Lattice constant c: theory against experiment

RbCeSe2 (R-3m): calculated: DFT-PBEsol 23.56 Å | lab: 23.786 Å (alpha-NaFeO2 type delafossite, 300 K, synchrotron x-ray and neutron powder co-refinement)
BaCr2As2 (I4/mmm): calculated: DFT-PBE 13.7 Å | lab: 13.6 Å (tetragonal ThCr2Si2 type, literature experimental lattice parameter)
NdNi9In2 (P4/mbm): calculated: DFT-PBE 4.867 Å | lab: 4.847 Å (YNi9In2 type)
NiAs-type VP: calculated: DFT-PBE 6.264 Å; DFT (LDA) 6.214 Å; DFT-PBEsol 6.254 Å | lab: 6.22 Å (powder X-ray diffraction); 6.222 Å (anti-NiAs type, 298 K)
GdAuAl4Ge2 (R-3m): calculated: DFT-PBEsol 30.79 Å | lab: 30.994 Å
Y3CuSnS7 (P63): calculated: DFT-r2SCAN 6.25 Å; DFT-HSE06 6.232 Å | lab: 6.172 Å (hexagonal)
EuHBr (P4/nmm): calculated: DFT-PBEsol 7.07 Å | lab: 7.215 Å (powder, Guinier X-ray diffraction); 7.22 Å (matlockite type (PbFCl), single crystal, single-crystal X-ray diffraction)
Cs2O (R-3m): calculated: DFT-PBE 22.48 Å | lab: 18.99 Å (anti-CdCl2 type, single crystal, single-crystal X-ray diffraction); 18.967 Å (anti-CdCl2 type); 18.819 Å (anti-CdCl2 type)
lucabindiite (KAs4O6Cl): calculated: DFT-r2SCAN 8.925 Å; DFT-PBE 9.218 Å; DFT-HSE06 9.16 Å | lab: 8.88 Å (diffraction)
UFeGa (P-62m): calculated: DFT-PBEsol 3.916 Å | lab: 3.901 Å (Fe2P type)
BaNi2Al9 (P6/mmm): calculated: DFT-r2SCAN 3.958 Å; DFT-PBEsol 3.93 Å; DFT-PBE 3.974 Å | lab: 3.96 Å (single crystal, X-ray diffraction)
A-site-ordered perovskite BaLaCo2O6 (P4/mmm): calculated: DFT-PBE 7.655 Å | lab: 7.716 Å (X-ray powder diffraction)